Calculated properties

Within rSCAN, ZnHgSeTe (space group R3m) (remark: doubtful: it includes the strain energy of another functional's geometry) is found to have a ΔHf of -0.46 eV/atom.
A (111)-oriented surface of vacancy-ordered double perovskite PbCs2Cl6 (slab thickness = 6.3 Å) was studied in PBE0@PBE, where its computed band-gap energy equals 3.53 eV.
Measurements on SiO2 (amorphous) find an electron affinity of 0.9 eV (300 K, approximate). A (0001)-oriented surface of alpha-quartz SiO2 (slab thickness = 7.3 Å) was studied in DFT-PBEsol, where its electron affinity equals 4.92 eV.
Within PBEsol+D3(BJ), AlInAsP (space group Cm) is found to have a me* of 0.10 m_e.
Within DFT-PBEsol, a (110)-oriented surface of LiNaO4 (space group P2/m) (slab thickness = 7.6 Å) is found to have an average nearest-neighbor distance of 1.622 Å, a z_max − z_min of the slab's atomic positions of 6.008 Å and a shortest nearest-neighbor distance of 1.338 Å.
A (100)-oriented surface of InAl3 (space group I4/mmm) (slab thickness = 6.3 Å) was studied in DFT (LDA), where its electronic DOS in a window of about ±0.2 eV centered on the Fermi energy equals 0.455 states/eV per atom.
Within PBE0@PBE, a freestanding sheet of SnHf2S3Se3 (space group Cm) (2L) is found to have a computed band-gap energy of 1.81 eV.
Within MACE-MPA-0 (machine-learned potential), a (010)-oriented surface of Co5Ir (space group Cmmm) (slab thickness = 15.8 Å) is found to have an E_surf of 2.69 J m⁻².
A (010)-oriented surface of AlCuNi (space group Cm) (slab thickness = 5.5 Å) was studied in DFT-PBE, where its E_surf equals 1.58 J m⁻².
Experiment gives Cd2P3I (Cc) a band gap of 1.83 eV. Cd2P3I (space group C2/c) was studied in HSE06@PBE, where its computed smallest valence-to-conduction band gap at the same k-point equals 2.243 eV.
Within DFT-PBE, a neutral Mg-on-Ge antisite in Mg2GeSiO6 (space group R3) (40-atom cell) is found to have a total spin magnetic moment of the cell of 2 μB and a maximum local spin moment of 0.155 μB.
Within DFT (LDA), the (110) surface of PtAgCu2 (space group Pmm2) (8.8 Å film) (remark: doubtful) is found to have an electronic DOS in a window of about ±0.2 eV centered on the Fermi energy of 0.409 states/eV per atom.